First-principles data

rhombohedral Ga₂Zn₂MgO₆ (space group R3m) by DFT (r2SCAN) -> volume 11.0 Å³/atom
Sn6SiO8 (space group F-43m), at 7.5 GPa by hybrid DFT (HSE06) -> volume 16.4 Å³/atom; vs measured: Sn6SiO8 (P63mc) at ambient pressure: volume 18.77 Å³/atom (diffraction)